First-principles data

Task: estimate the r2SCAN+U+rVV10 result for monoclinic MnSO3·3H2O.
Answer: max. atomic-sphere spin moment m_s 4.26 μB and min E(other magnetic orders) − min E(altermagnetic orders) -0.4 meV per magnetic atom

Task: estimate the r²SCAN result for YSc3Rh4 (space group R-3m).
Answer: ε′(633 nm) -5.1 and imaginary part of the relative permittivity at 633 nm 12

Task: estimate the r2SCAN+rVV10 result for Cs2BaPbSb2 (space group Pmc2_1).
Answer: energy separation between the two highest valence bands 0.00 eV

Task: estimate the r²SCAN result for SrCoPdGe2 (space group I-4m2).
Answer: V_zz at the Ge nucleus 8.51 ×10²¹ V/m², EFG asymmetry parameter η at the Ge site 0.17, magnitude of e²qQ/h at the Ge site 40.3 MHz and frequency of the uppermost Ge NQR line 6.70 MHz

Task: estimate the r²SCAN result for LaGaGe2 (space group P4/mmm).
Answer: ΔH_f -0.44 eV/atom

Task: estimate the r²SCAN result for Hf2N2Se (space group P-3m1).
Answer: shear modulus 88.1 GPa, Young's modulus of elasticity 225 GPa, Poisson's ratio σ 0.28, density ρ 10.3 g/cm³, bulk modulus 168 GPa and elastic anisotropy index Aᵁ 0.29

Task: estimate the r²SCAN result for YbNiSn (space group Pnma).
Answer: N(E_F) 1.00 per eV per atom

Q: What does r2SCAN+rVV10 give for C5H5BrN2 (space group P2_1/c)?
A: The V/N is 10.8 Å^3/atom.
Experimentally, it has a volume of 11.45 Å³/atom (diffraction).